First-principles data

At the mBEEF level, the (100) surface plane of Mg2AgGaSe4 (magnesium silver gallium selenide) (space group I-42m) (6.0-Å-thick slab) shows a VBM depth below vacuum of 6.2 eV.
At the r²SCAN+D3(BJ)-ATM level, a 2D sheet of MgMoF6 (magnesium molybdenum fluoride) (space group C2/m) (1-layer slab) shows a VBM depth below vacuum of 6.6 eV.
At the r2SCAN level, the (110) surface of TiO2-II (space group Pbcn) (10.5 Å film) shows a VBM depth below vacuum of 7.6 eV. In experiments on TiO2 (P42/mnm), the ionisation energy is 8 eV ((110) face).
According to HSE06, zircon-type ScAsO4 (110) (9.5-Å-thick slab) has a VBM depth below vacuum of 9.1 eV.
At the HSE06 level, a 2D sheet of ZrSnSe4 (zirconium tin selenide) (space group Imm2) (1-layer slab) (remark: doubtful: this k-mesh is coarse for a metal) shows a VBM depth below vacuum of 5.8 eV.
At the WC level, the (100) surface plane of PdAgO2 (palladium silver oxide) (space group C2/m) (11.5-Å-thick slab) shows a VBM depth below vacuum of 4.0 eV.
According to HSE06, the (100) surface plane of Mg2CuInS4 (magnesium copper indium sulfide) (space group I-42m) (14.0-Å-thick slab) has a VBM depth below vacuum of 5.8 eV.
At the HSE06 level, the (001) surface of CsTlF2 (space group C2/m) (5.4 Å film) shows a VBM depth below vacuum of 6.2 eV.
According to LDA, CsC2N5 (001) (space group C2/c) (12.0-Å-thick slab) has a VBM depth below vacuum of 6.6 eV.
At the WC level, alpha-NaVO3 (001) (space group C2/c) (11.1-Å-thick slab) shows a VBM depth below vacuum of 6.8 eV.
According to rev-vdW-DF2, a 2D sheet of W2STe3 (space group Pm) (1-layer slab) (remark: doubtful) has a VBM depth below vacuum of 4.9 eV.
According to HSEsol, a 2D sheet of LaHBr2 (space group P6_3/mmc) (1-layer slab) has a VBM depth below vacuum of 7.9 eV.